Simulation summary

According to DFT-HSE06, tetragonal SiTa₂ (I4/mcm, #140) (uniaxial [100] strain of +1.2%) has an atomic volume of 16.1 Å³/atom.
As measured, Bi2Te3 (R-3m) has a volume of 33.95 Å³/atom (diffraction). At the r²SCAN+D3(BJ) level, monoclinic Bi₂Te₃ (C2/m, #12) shows an atomic volume of 35.0 Å³/atom.
According to DFT-PBEsol, orthorhombic GaHfNbTi (Cmm2, #35) has an atomic volume of 17.4 Å³/atom.
In the lab, unstrained AgTi (P4/mmm) shows a volume of 17.17 Å³/atom (diffraction). At the EAM (force field) level, orthorhombic AgTi (Pmma, #51) (biaxially strained by +2.4% in the (010) plane) shows an atomic volume of 18.2 Å³/atom.
In experiments on MgNi2Sb (Fm-3m), the volume is 13.84 Å³/atom (diffraction). According to DFT-HSE06, Heusler MgNi₂Sb has an atomic volume of 14.2 Å³/atom.
At the DFT-PBEsol level, hexagonal ordered Zr₀.₅Ti₀.₅B₂ (P6/mmm, #191) (2:2 superlattice) shows an atomic volume of 9.2 Å³/atom.
At the DFT-HSE06 level, trigonal Ga₅InP₅Sb (P3m1, #156) (biaxially strained by -1.2% in the (0001) plane) shows an atomic volume of 22.2 Å³/atom.
According to HISS, cubic Rh₃Sb (Pm3̄m, #221) (biaxially strained by -1.2% in the (001) plane) has an atomic volume of 14.5 Å³/atom.
At the AM05 level, tetragonal B₂Mo₃ (P4/mbm, #127) shows an atomic volume of 11.1 Å³/atom.
At the DFT-PBEsol level, cubic CoN (F4̄3m, #216) (pressurized to 3 GPa) shows an atomic volume of 9.1 Å³/atom.
At the DFT-PBEsol level, rhombohedral ordered In₀.₃₇₅Ga₀.₆₂₅P₀.₂₅As₀.₇₅ (R3m, #160) (pressurized to 3 GPa) shows an atomic volume of 23.0 Å³/atom.
Measurements on CoFe2Ga (Fm-3m) find a volume of 11.99 Å³/atom (diffraction). At the OFR2 level, inverse Heusler CoFe₂Ga shows an atomic volume of 11.3 Å³/atom.